Simulation summary

When ordered RbGeP0.5As0.5 (space group P3m1, No. 156) is calculated with PET-MAD-S 1.6 (machine-learned potential), the elastic stiffness coefficient c44 is 26.88 GPa, the polycrystalline Poisson's ratio ν (Hill average) is 0.217, the speed of sound (longitudinal, polycrystalline) is 4.051 km s⁻¹, the transverse elastic wave velocity in the polycrystal is 2.436 km s⁻¹ and the θD from elastic constants is 264.6 K.
Experimentally, AgGaTe2 (I-42d) has a longitudinal speed of sound of 2.99 km/s. Experimentally, AgGaTe2 (chalcopyrite, I-42d) has a Debye temperature of 212 K. When AgGaTe2 (space group P-4m2, No. 115) is calculated with r²SCAN, the elastic stiffness coefficient c44 is 22.78 GPa, the polycrystalline Poisson's ratio ν (Hill average) is 0.337, the speed of sound (longitudinal, polycrystalline) is 3.436 km s⁻¹, the transverse elastic wave velocity in the polycrystal is 1.702 km s⁻¹ and the θD from elastic constants is 181.8 K.